Simulation summary

compound  space group  case  method  result  experimental value
cubic LiOsPb2O6  Fm-3m, No. 225  -  DFT-PBE  a-axis length 7.984 Å; mass density 9.236 g/cm^3; avg. NN distance rNN 2.105 Å  -
α-Zr  P63/mmc, No. 194  -  DFT-PBE  a-axis length 3.234 Å; c-axis lattice parameter 5.175 Å; mass density 6.463 g/cm^3; avg. NN distance rNN 3.191 Å; minimum pair distance r_min around Zr sites 3.191 Å  a = 3.231, c = 5.148 Å (α, hcp, 298 K), density = 6.506 g/cm³ (at STP)
orthorhombic SrSi6N8  Imm2, No. 44  under uniaxial strain of -3% in the [001] direction  DFT-r2SCAN  a-axis length 7.925 Å; b lattice parameter 9.335 Å; c-axis lattice parameter 4.668 Å; mass density 3.541 g/cm^3; avg. NN distance rNN 1.768 Å; min. Si–1NN distance 1.674 Å  SrSi6N8 (Imm2): a = 7.855, b = 9.26, c = 4.801 Å (diffraction, on the paper's own axes)
bcc Mo  -  under uniaxial strain of +1.2% in the [111] direction  DFT-PBEsol  a-axis length 3.132 Å; mass density 10.37 g/cm^3; avg. NN distance rNN 2.703 Å; min. Mo–1NN distance 2.703 Å; maximum first-shell bond length around molybdenum 2.741 Å; mean ε_trans -0.388 %  unstrained Mo (bc cubic, Im-3m): density = 10.2 g/cm³ (293 K); unstrained Mo (bcc, Im-3m): a = 3.146 Å (298 K)
orthorhombic Ti2CSi  Pmmn, No. 59  pressure: 12 GPa  DFT-PBE  a-axis length 2.938 Å; b lattice parameter 4.701 Å; c-axis lattice parameter 7.186 Å; mass density 4.545 g/cm^3; avg. NN distance rNN 2.150 Å; average distance from the Ti site to its first coordination shell 2.155 Å  -
monoclinic HfZr4TiN6  Cm, No. 8  -  DFT-PBE  a-axis length 12.16 Å; b lattice parameter 3.153 Å; c-axis lattice parameter 7.700 Å; mass density 8.000 g/cm^3; avg. NN distance rNN 2.245 Å; conventional-cell β 108.3 deg  -
monoclinic ordered Al0.75Ga0.25P  Cm, No. 8  under uniaxial strain of +3.6% in the [010] direction  DFT-PBEsol  a-axis length 14.21 Å; b lattice parameter 3.996 Å; c-axis lattice parameter 6.588 Å; mass density 2.750 g/cm^3; avg. NN distance rNN 2.364 Å; min. Al–1NN distance 2.364 Å  -
V2SiO5  Cmc21  -  PBE+U  a-axis length 14.16 Å; b lattice parameter 4.827 Å; c-axis lattice parameter 5.162 Å  -
monoclinic CdZn5O6  Cm, No. 8  -  DFT (LDA)  a-axis length 16.92 Å; b lattice parameter 3.225 Å; c-axis lattice parameter 5.626 Å; mass density 6.140 g/cm^3; avg. NN distance rNN 1.960 Å; conventional-cell β 109.4 deg  -
cubic ordered Hf0.5Zr0.5Mo2  F-43m, No. 216  pressure: 10 GPa  DFT-PBEsol  a-axis length 7.403 Å; mass density 10.70 g/cm^3; avg. NN distance rNN 2.768 Å  -
cubic PtNiSi  F-43m, No. 216  -  DFT-PBEsol  a-axis length 5.546 Å; mass density 10.98 g/cm^3; avg. NN distance rNN 2.401 Å; min. Si–1NN distance 2.401 Å; maximum first-shell bond length around silicon 2.401 Å  -
orthorhombic AuAlF4  Cmmm, No. 65  -  r2SCAN+D3(BJ)  a-axis length 7.491 Å; c-axis lattice parameter 2.803 Å; mass density 6.005 g/cm^3; avg. NN distance rNN 1.899 Å  -
tetragonal RuAl2  I4/mmm, No. 139  -  DFT-PBEsol  a-axis length 3.122 Å; c-axis lattice parameter 8.424 Å; mass density 6.272 g/cm^3; avg. NN distance rNN 2.582 Å  RuAl2 (Fddd): density = 6.206 g/cm³ (X-ray)
Na12Au2CuAgO8  Amm2  -  DFT-PBE  a-axis length 4.627 Å; b lattice parameter 13.71 Å; c-axis lattice parameter 13.85 Å; mass density 3.662 g/cm^3; avg. NN distance rNN 2.145 Å  -
CuGaSSe  P3m1  -  DFT-PBEsol  a-axis length 3.852 Å; c-axis lattice parameter 6.303 Å; mass density 5.009 g/cm^3; avg. NN distance rNN 2.298 Å; min. Se–1NN distance 2.341 Å; maximum first-shell bond length around selenium 2.344 Å  -
cubic perovskite KSnI3  Pm-3m, No. 221  pressure: 6 GPa  DFT-r2SCAN  a-axis length 5.778 Å; mass density 4.635 g/cm^3; avg. NN distance rNN 3.129 Å; min. I–1NN distance 2.889 Å; maximum first-shell bond length around iodine 2.889 Å; relative change in volume ΔV/V0 -19.72 %  -
Al2Te3  R3  -  DFT-PBE  a-axis length 7.317 Å; c-axis lattice parameter 21.16 Å; mass density 4.435 g/cm^3; avg. NN distance rNN 2.603 Å; min. Te–1NN distance 2.538 Å; maximum first-shell bond length around tellurium 3.012 Å  Al2Te3 (defect wurtzite): density = 4.5 g/cm³
orthorhombic CrVSe4  Imma, No. 74  -  DFT-PBE  a-axis length 6.876 Å; b lattice parameter 7.334 Å; c-axis lattice parameter 10.01 Å; mass density 5.511 g/cm^3; avg. NN distance rNN 2.501 Å; min. Se–1NN distance 2.496 Å  -
monoclinic ordered Ge0.5Si2.5N4  Pm, No. 6  +2.4% (010) biaxial strain  DFT-PBEsol  a-axis length 7.880 Å; b lattice parameter 2.920 Å; c-axis lattice parameter 7.917 Å; mass density 3.413 g/cm^3; avg. NN distance rNN 1.767 Å; min. N–1NN distance 1.748 Å  -
Na3LiS4  P3m1  -  DFT-PBEsol  a-axis length 4.345 Å; c-axis lattice parameter 19.91 Å; mass density 2.083 g/cm^3; avg. NN distance rNN 2.484 Å; min. Na–1NN distance 2.732 Å; maximum first-shell bond length around sodium 2.906 Å  -
monoclinic SrHo2Ni2P4  C2/c, No. 15  -  DFT-PBE  a-axis length 11.62 Å; b lattice parameter 9.030 Å; c-axis lattice parameter 7.019 Å; conventional-cell β 101.6 deg  -
orthorhombic Ba4FeVO8  Cmmm, No. 65  -  PBE+U  a-axis length 5.704 Å; b lattice parameter 13.30 Å; c-axis lattice parameter 5.711 Å  -
trigonal AlScO3  P3m1, No. 156  -  PBE+D3(BJ)  a-axis length 3.131 Å; c-axis lattice parameter 6.564 Å; mass density 3.574 g/cm^3; avg. NN distance rNN 1.881 Å  AlScO3 (perovskite, Pnma): density = 4.28 g/cm³
Li2TaNbO6  C2  +1% uniaxial strain along [010]  DFT-PBE  a-axis length 5.082 Å; b lattice parameter 9.820 Å; c-axis lattice parameter 5.145 Å; mass density 5.039 g/cm^3; avg. NN distance rNN 1.982 Å; min. Nb–1NN distance 1.954 Å  -
Hf2ZrTiO8  P2/m  +0.5% uniaxial strain along [001]  DFT-PBEsol  a-axis length 4.742 Å; b lattice parameter 3.157 Å; c-axis lattice parameter 9.577 Å; mass density 7.229 g/cm^3; avg. NN distance rNN 2.028 Å; min. Hf–1NN distance 2.060 Å  -
rhombohedral In6AlP3Sb4  R3m, No. 160  pressure: 1.5 GPa  DFT-PBEsol  a-axis length 4.337 Å; c-axis lattice parameter 74.60 Å; mass density 5.311 g/cm^3; avg. NN distance rNN 2.605 Å; min. P–1NN distance 2.519 Å; maximum first-shell bond length around phosphorus 2.606 Å  -
Co2RhNiP2  P-62m  -  DFT-PBE  a-axis length 6.024 Å; c-axis lattice parameter 6.682 Å; mass density 8.098 g/cm^3; avg. NN distance rNN 2.274 Å; min. Rh–1NN distance 2.225 Å; maximum first-shell bond length around rhodium 2.383 Å  -
rhombohedral Ga5Al2P2As5  R3m, No. 160  under uniaxial strain of +1.5% in the [1-100] direction  DFT-PBE  a-axis length 4.053 Å; c-axis lattice parameter 68.64 Å; mass density 4.322 g/cm^3; avg. NN distance rNN 2.444 Å; min. Al–1NN distance 2.433 Å; maximum first-shell bond length around aluminum 2.482 Å  -
Ga2PSb  R3m  -3.6% biaxial strain in the (11-20) plane  DFT-PBE  a-axis length 4.063 Å; c-axis lattice parameter 39.22 Å; mass density 5.043 g/cm^3; avg. NN distance rNN 2.430 Å; min. Ga–1NN distance 2.328 Å; maximum first-shell bond length around gallium 2.619 Å  -
trigonal PtPdTe2Se2  P3m1, No. 156  under uniaxial strain of +2% in the [11-20] direction  DFT-PBEsol  a-axis length 3.911 Å; c-axis lattice parameter 19.46 Å; mass density 9.091 g/cm^3; avg. NN distance rNN 2.595 Å; min. Pt–1NN distance 2.565 Å; maximum first-shell bond length around platinum 2.661 Å  -
trigonal CuInSe2  P3m1, No. 156  -  DFT-PBEsol  a-axis length 4.068 Å; c-axis lattice parameter 6.723 Å; mass density 5.795 g/cm^3; avg. NN distance rNN 2.450 Å; min. Se–1NN distance 2.389 Å; maximum first-shell bond length around selenium 2.666 Å  CuInSe2 (chalcopyrite, I-42d): density = 5.77 g/cm³
monoclinic Ca2WN2  C2/m, No. 12  -  DFT-PBE  a-axis length 11.04 Å; b lattice parameter 5.168 Å; c-axis lattice parameter 6.611 Å; mass density 5.771 g/cm^3; avg. NN distance rNN 2.125 Å; conventional-cell β 117.0 deg  -